DFT results

Crystal & Space group & System & Theory & Remark & Result & experimental value \\
\hline
tetragonal LiCuGa$_{2}$Se$_{4}$ & No. 82 & ε_[110] = -0.75%, uniaxial & r2SCAN meta-GGA & - & unit cell dimension c 11.10 angstrom; volumetric mass density 4.883 g/cc; nearest-neighbor distance averaged over all atoms 2.429 angstrom; minimum first-shell distance around Ga 2.418 angstrom; longest Ga bond length in the first coordination shell 2.428 angstrom; ⟨ε$_{⊥}$⟩ 0.210 % & - \\
cubic spinel MgV$_{2}$O$_{4}$ & - & ε_[001] = -1.6%, uniaxial & r2SCAN+rVV10 & not the ground state & cell volume per atom 10 Å³ per atom & unstrained MgV2O4 (Fd-3m): volume = 10.66 Å³/atom (diffraction) \\
triclinic Ca$_{2}$MgAl$_{2}$Se$_{6}$ & No. 1 & - & r2SCAN meta-GGA & - & electron effective mass 0.36 m0 & - \\
monoclinic La$_{3}$YO$_{6}$ & No. 8 & - & r2SCAN meta-GGA & - & volumetric mass density 6.355 g/cc; nearest-neighbor distance averaged over all atoms 2.343 angstrom; unit cell dimension a 13.79 angstrom; b-axis length 3.889 angstrom; unit cell dimension c 6.684 angstrom; conventional unit-cell parameter β 118.6 deg & - \\
YScAg4 & C2/m & +1.5% biaxial strain in the (010) plane & SevenNet-0 (machine-learned potential) & - & cell volume per atom 21 Å³ per atom & - \\
orthorhombic GaB$_{2}$P$_{3}$ & No. 44 & - & MACE-MPA-0 (machine-learned potential) & - & cell volume per atom 14 Å³ per atom & - \\
TaWCoRu5 & Immm & - & DFT-LDA & - & D(E) averaged from about 0.4 eV below to about 0.4 eV above E$_{F}$ 0.948 states/eV per atom; mixing energy relative to Ta$_{2}$CoRu$_{5}$ and W$_{2}$CoRu$_{5}$ in the I4/mmm structure -3.011 meV atom⁻¹ & - \\
orthorhombic Ir$_{6}$Zn$_{3}$Al$_{2}$Ga & No. 71 & shear strain of +2.4% between the [001] and [010] directions & GGA-PBEsol & - & computed band gap E$_{g}$ 0.0 eV & - \\
monoclinic InGa$_{3}$As$_{3}$N & No. 6 & ε_[001] = +2.4%, uniaxial & GGA-PBEsol & without LO-TO splitting & ω$_{max}$(Γ) 546 cm⁻¹ & - \\
hexagonal NaAgLiSb & No. 186 & -1% isotropic strain within the (0001) plane & r2SCAN meta-GGA & - & cell volume per atom 22 Å³ per atom & - \\
cubic Mg$_{3}$Te$_{2}$Cl$_{2}$ & No. 199 & - & mBEEF & - & electron effective mass 0.77 m0 & - \\
TaAuZn2 & Fm-3m & - & GGA-PBEsol & - & cell volume per atom 15 Å³ per atom & - \\
Pt5GaP & P4/mmm & - & r2SCAN+SOC & - & cell volume per atom 15 Å³ per atom & - \\
tetragonal AuIn$_{2}$ & No. 129 & - & GGA-PBEsol & - & enthalpy of formation -0.1 eV per atom & AuIn2 (Fm-3m): formation enthalpy = -18 kcal/mol (298.15 K) \\
rhombohedral LaPd$_{2}$Ga & No. 166 & using the LaPd$_{2}$Sn cell parameters & r2SCAN meta-GGA & - & computed band gap E$_{g}$ 0.0 eV & - \\
cubic LiZrRhPb & No. 216 & - & BEEF-vdW & - & lowest optical-branch frequency at the BZ center (negative for an imaginary mode) 140.5 cm⁻¹ & - \\
orthorhombic TiPt$_{5}$ & No. 65 & - & r2SCAN meta-GGA & - & unit cell dimension a 3.879 angstrom; b-axis length 11.81 angstrom; unit cell dimension c 3.967 angstrom; volumetric mass density 18.70 g/cc; nearest-neighbor distance averaged over all atoms 2.718 angstrom & - \\
ferroelectric orthorhombic HfO$_{2}$ & - & -2% isotropic strain within the (001) plane & HSE06 hybrid DFT & - & computed band gap E$_{g}$ 6.0 eV & unstrained HfO2 (amorphous): band gap = 5.7 eV (electron energy loss spectroscopy) \\
In2Si2O7 & C2/m & -0.8% uniaxial strain along [010] & HSE06 hybrid DFT & - & computed lowest direct band-gap energy E$_{dir}$ 4.828 eV & - \\
HfGeO4 & P-421m & - & HLE17 & - & computed band gap E$_{g}$ 3.0 eV & - \\
orthorhombic TaV$_{2}$Ge$_{6}$ & No. 21 & - & r2SCAN+SOC & - & cell volume per atom 15 Å³ per atom & - \\
SrCaAlNbO6 & F-43m & - & GGA-PBEsol & - & bulk modulus K 182 GPa & - \\
rhombohedral Fr$_{4}$ZnAs$_{2}$ & No. 166 & using the Fr$_{4}$ZnP$_{2}$ cell parameters & HISS+SOC & - & computed lowest direct band-gap energy E$_{dir}$ 1.324 eV & - \\
Zr3BN & R-3 & on the lattice of Zr3CN & HISS & - & computed band gap E$_{g}$ 0.0 eV & - \\
trigonal In$_{4}$Al$_{2}$As$_{3}$P$_{3}$ & No. 156 & - & DFT-LDA & - & reciprocal of the direction-averaged inverse hole effective mass 0.132 m0 & - \\
BaZnO2 & P3121 & -1.2% uniaxial strain along [0001] & GGA-PBEsol & - & elastic strain energy 0.638 meV atom⁻¹; tension-positive uniaxial stress -1.038 GPa & - \\
orthorhombic V$_{2}$Co$_{3}$Ni & No. 65 & under 5 GPa & r2SCAN meta-GGA & - & unit cell dimension a 3.558 angstrom; b-axis length 10.78 angstrom; unit cell dimension c 3.351 angstrom; volumetric mass density 8.719 g/cc; nearest-neighbor distance averaged over all atoms 2.419 angstrom; minimum first-shell distance around Ni 2.444 angstrom & - \\
monoclinic CaTeO$_{4}$ & No. 13 & using the CaWO$_{4}$ cell parameters & evGW0@PBEsol & - & computed lowest direct band-gap energy E$_{dir}$ 4.847 eV & - \\
trigonal LiCaYF$_{6}$ & No. 143 & - & r2SCAN meta-GGA & - & computed lowest direct band-gap energy E$_{dir}$ 9.019 eV & - \\
tetragonal Ga$_{3}$AlP$_{4}$ & No. 115 & +0.75% isotropic strain within the (001) plane & DD-r2SCANH & - & computed band gap E$_{g}$ 2.2 eV & - \\
tetragonal InGeS & No. 129 & - & rev-vdW-DF2+U+SOC & - & computed band gap E$_{g}$ 0.0 eV & - \\
tetragonal BaCuZnGa$_{2}$ & No. 119 & - & PET-MAD-S 1.6 (machine-learned potential) & - & lowest optical-branch frequency at the BZ center (negative for an imaginary mode) 55.87 cm⁻¹ & - \\